First-principles data

PBEsol run on Ag2AuCdSc4 [R-3m], uniaxially strained by +1% along [0001] finished: computed bandgap energy = 0.00 eV
PBEsol run on AgCl6Fr2 [Fm-3m], at 3 gigapascals finished: volume = 25.6 A^3/atom
PBEsol run on ε-Co [P4_132], -4.5% biaxial strain parallel to (110), zero out-of-plane strain finished: average DOS within approximately ±0.4 eV of the Fermi level = 1.037 states/eV per atom, spin polarization ratio near the Fermi energy = -46.61 %, highest spin moment of any atom = 1.657 Bohr magnetons, mean in-plane normal stress in the tension-positive convention = -32.15 GPa [measured: unstrained Co (P63/mmc): ordered moment = 1.71 μB (powder, for Co)]
r²SCAN run on Fe4Si3Ge3 [C222], +1.5% uniaxial strain along [001] finished: volume = 12.6 A^3/atom
rVV10 run on C10H12O8 [P-1], at 2 GPa finished: volume = 8.5 A^3/atom [measured: C10H12O8 (P-1) at ambient pressure: volume = 9.75 Å³/atom (110 K, diffraction)]
PET-MAD-S 1.6 (machine-learned potential) run on BrF6Li [R-3m] (remark: without LO-TO splitting) finished: top zone-centre optical mode = 567 1/cm
rVV10 run on FeTaTe2 [P3m1], parallel spin alignment finished: a-axis lattice constant = 4.107 Å, lattice parameter c = 6.820 Å, mass density = 8.202 g cm⁻³, average nearest-neighbor distance ⟨dNN⟩ = 2.570 Å
MACE-MPA-0 (machine-learned potential) run on Ir8Ni [I4/mmm], at 5 GPa finished: volume = 13.9 A^3/atom
HSE06+D3(BJ) run on NbS2 [R-3m], -3% uniaxial strain along [11-20], other dimensions held finished: computed bandgap energy = 0.00 eV [measured: unstrained NbS2 (P63/mmc): band gap = 0 eV (a metal, no gap)]
PET-OMat-S+D3(BJ) (machine-learned potential) run on Cu2Ga2SSe3 [P1] finished: volume = 20.8 A^3/atom
r²SCAN+rVV10 run on SeTe7Ti4 [Pm] finished: formation energy = -0.78 eV/atom
HISS+SOC run on CoGe2Ir2PtSi6 [Pm], -3% biaxial strain parallel to (001), zero out-of-plane strain finished: average DOS within approximately ±0.4 eV of the Fermi level = 0.201 states/eV per atom
HSE06 run on Sc4As3S [Cmmm] finished: formation energy = -1.74 eV/atom
HSEsol run on C3MoTaTi [P3m1] finished: computed bandgap energy = 0.00 eV
HISS+SOC run on AuLiP2Sr2 [Pmm2] finished: computed bandgap energy = 0.24 eV
PBEsol run on Ga4STe5 [C2/m] finished: computed bandgap energy = 0.00 eV
LDA run on Co4InPt5 [P4/mmm] finished: volume = 13.4 A^3/atom
PET-OMat-S (machine-learned potential) run on Ga7P6Sb [R3m] (remark: without LO-TO splitting) finished: top zone-centre optical mode = 367 1/cm
r²SCAN run on BaO8S2Sr [P-3m1] finished: volume = 16.9 A^3/atom
TASK run on AgScSe2 [R-3m] finished: mh* (harmonic average over directions) = 0.320 mₑ
HSE06 run on CdMg2Te4Zn [I-42m] finished: computed direct gap Eg,dir = 2.419 eV
PBEsol run on Au2BiCs4P [Amm2] finished: formation energy = -0.45 eV/atom
PBEsol run on monoclinic Ba2BiO6Ta, biaxially strained by -3% in the (010) plane finished: average electron effective mass = 0.50 mₑ
PBEsol run on S6Ta3Y2 [R32], lattice fixed to that of Ta3In2S6 finished: computed bandgap energy = 0.00 eV
HSE06 run on double perovskite Ba2MgMoO6 finished: formation energy = -2.72 eV/atom
PBEsol run on brownmillerite-type In2O5Sr2 finished: volume = 15.4 A^3/atom [measured: volume = 15.46 Å³/atom (diffraction)]
MACE-MPA-0 (machine-learned potential) run on HfSe6TaZr [P3m1] (remark: doubtful: it includes the strain energy of another functional's geometry) finished: formation energy = -1.13 eV/atom
MACE-MPA-0 (machine-learned potential) run on LiMnPt2 [Fm-3m] (remark: not the ground state) finished: longitudinal wave speed cL in a polycrystal = 3.760 km s⁻¹, transverse acoustic velocity vT in polycrystalline form = 1.565 km s⁻¹, θD from the mean sound velocity = 218.6 K
HSE06 run on AlB3N3Sb [Pm] finished: computed bandgap energy = 0.00 eV
r²SCAN run on AuGe2Sr [Cmcm] finished: maximum first-shell Ge–neighbour separation r_max = 2.683 Å
r²SCAN run on Al2Cu4GaInS8 [Amm2], uniaxially strained by -2% along [100] finished: average electron effective mass = 0.23 mₑ
MACE-MPA-0 (machine-learned potential) run on InFeRh4Al2 [P4/mmm] (remark: not the ground state) finished: polycrystalline shear modulus in the Voigt-Reuss-Hill approximation = 75.26 GPa, isotropic Young's modulus in the Voigt–Reuss–Hill (VRH) scheme = 199.6 GPa, c11 = 304.5 GPa, c12 = 110.2 GPa, c13 = 161.7 GPa, c33 = 246.8 GPa